Simulation summary

MS-B86bl gives trigonal BaCu₂Se₂ in #164 a computed energy gap of 0.73 eV. In experiments on BaCu2Se2 (Pnma), the optical gap is 1.8 eV (roughly, at room temperature, by optical transmission and diffuse reflectance, on a polycrystal).
DFT-PBEsol predicts that Ta3NbV6Si6 in Amm2 has a compression modulus of 215 GPa.
DFT (r2SCAN) predicts that the (110) surface plane of tetragonal Ti₂FeIn in #123 (d_slab = 6.1 Å) has a work function Φ of 4.37 eV.
hybrid DFT (HSE06) gives the (112̄0) surface plane of rhombohedral SrZn₃ in #166 (d_slab = 4.3 Å) a D(E) averaged from about 0.2 eV below to about 0.2 eV above EF of 0.698 states/eV per atom.
DFT-PBEsol predicts that Heᵢ× in rhombohedral RaSnF₆ in #148 (24-atom simulation cell) has a computed width of the largest electronic gap close to EF of 5.220 eV and a computed gap between the highest occupied and lowest unoccupied levels of 5.220 eV.
DFT-PBEsol predicts that Pb_In (7-fold site) in orthorhombic Au₅In₃ in #63 (1 out of 12) has a unit cell dimension a of 8.524 Å, a b-axis length of 7.337 Å, a c lattice constant of 10.17 Å, an average bond length at the dopant site (7 nearest neighbors) of 2.966 Å and a ΔV/V (per-atom volumes) of 1.174 %.
DFT (r2SCAN) gives the (100) surface plane of tetragonal Sr₂MgRhO₆ in #87 (d_slab = 11.0 Å) (remark: not the ground state) a work function Φ of 5.21 eV.
TASK gives monoclinic VNbO₄ in #15 a largest single-site spin moment (m_max) of 1.919 Bohr magnetons.
DFT (r2SCAN) predicts that Pb_Ga in orthorhombic Hf₅Ga in #65 (1 out of 6) has a unit cell dimension a of 4.349 Å, a b-axis length of 13.52 Å, a c lattice constant of 4.289 Å, an average bond length at the dopant site (12 nearest neighbors) of 3.152 Å and a ΔV/V (per-atom volumes) of 1.332 %.
DFT-PBEsol predicts that vanadium replacing Sn in rocksalt SnTe in #225 (1 out of 16) has a net spin magnetization integrated over the cell of 3 Bohr magnetons and a largest single-site spin moment (m_max) of 2.668 Bohr magnetons.
hybrid DFT (HSE06) predicts that the (100) surface plane of barite (BaSO₄) (d_slab = 4.4 Å) has a VBM depth below vacuum of 7.75 eV.
DFT (r2SCAN) gives the (100) surface of BiGaO3 in Pnma (8.4 Å film) a surface energy σ of 0.83 J/m^2.
N12 predicts that Sb_Bi in tetragonal Pt₅GaBi in #123 (1 out of 4) has a D(E) averaged from about 0.4 eV below to about 0.4 eV above EF of 0.381 states/eV per atom.
hybrid DFT (HSE06) gives tetragonal RbAgI₂ in #119 a computed lowest direct bandgap of 3.264 eV and a hole eff. mass (directional harmonic avg.) of 0.706 m0.
TM gives the (001) surface plane of orthorhombic TiCoGa₂ in #63 (d_slab = 6.2 Å) a D(E) averaged from about 0.2 eV below to about 0.2 eV above EF of 0.721 states/eV per atom.
rev-vdW-DF2 predicts that rhombohedral Ti₃Nb₂Al₂ in #166 (remark: doubtful: it includes the strain energy of another functional's geometry) has a formation energy per atom of -0.22 eV per atom.
DFT (LDA) predicts that a nanosheet of orthorhombic Cr₂Te₂BrI in #25 (1-layer) has a net magnetic moment μ of 1.02 μ_B/atom.
PET-OMAD-S (machine-learned potential) predicts that CdGa4Bi4S in R3m has a compression modulus of 42 GPa.
PET-OMat-S (machine-learned potential) gives orthorhombic YRhZn₂Cd₂ in #44 (remark: doubtful: the cell and its end members may not have kept one structure) a ΔE_mix vs. F4̄3m YRhZn₄ and F4̄3m YRhCd₄ of 39.18 meV/atom.
DFT-PBEsol gives monoclinic BaCaAg₂Zn₂ in #12 a D(E) averaged from about 0.4 eV below to about 0.4 eV above EF of 0.611 states/eV per atom.
SG4 predicts that Pd_Au (5-fold site) in tetragonal La₂Au₃AgSi₄ in #115 (1 out of 12) (remark: doubtful: it includes the strain energy of another functional's geometry) has a ΔE_sub of -0.85 eV.
hybrid DFT (HSE06) predicts that B13C2 in R-3m has a D(E) averaged from about 0.4 eV below to about 0.4 eV above EF of 0.178 states/eV per atom.
DFT (r2SCAN) predicts that the (100) surface plane of tetragonal La₂Ir₂Pt₂P₃ in #119 (d_slab = 6.1 Å) has a surface energy σ of 1.56 J/m^2.
r2SCAN+D3(BJ) predicts that Ti_Sn× (site 2 of 2) in trigonal Ti₂Sn₃S₁₀ in #164 (45-atom simulation cell) has a computed gap between the highest occupied and lowest unoccupied levels of 0.136 eV.
hybrid DFT (HSE06) predicts that the (101) surface of Ti4FeRh in P4/mmm (8.6 Å film) (remark: doubtful: it includes the strain energy of another functional's geometry) has a surface energy σ of 2.63 J/m^2.
PET-MAD-S 1.6+D3(BJ) (machine-learned potential) gives a nanosheet of orthorhombic At in #64 (2 monolayers) a cleavage energy of 0.27 J/m^2.
PET-MAD-S 1.6 (machine-learned potential) gives the (010) surface plane of orthorhombic MgTi₄N₅ in #71 (d_slab = 8.4 Å) a surface energy σ of 1.36 J/m^2.
SOGGA11 gives orthorhombic Mg₅YPt in #63 a D(E) averaged from about 0.4 eV below to about 0.4 eV above EF of 0.484 states/eV per atom.
DFT (r2SCAN) predicts that Zr substituting for Ti (site 1 of 2) in SrTi4O8 in R-3m (1 in 8) has a D(E) averaged from about 0.4 eV below to about 0.4 eV above EF of 0.588 states/eV per atom.
SevenNet-0 (machine-learned potential) gives tetragonal CsSrTeF in #129 an elastic modulus C11 of 56.50 GPa, an elastic modulus C12 of 18.66 GPa, an elastic modulus C13 of 20.22 GPa, an elastic modulus C33 of 70.10 GPa, an elastic modulus C44 of -17.71 GPa and a highest phonon frequency at q = 0 for the cell used in the calculation of 206.6 cm⁻¹.
vdW-DF3-opt1 predicts that Ag_Zn× in rhombohedral LaAg₂Zn in #166 (32-atom cell, μi = μi(pure element)) (remark: doubtful: it includes the strain energy of another functional's geometry) has an E_form of 0.10 eV.
DFT (r2SCAN) gives Ti2Ge in P4/nmm a formation energy per atom of -0.65 eV per atom.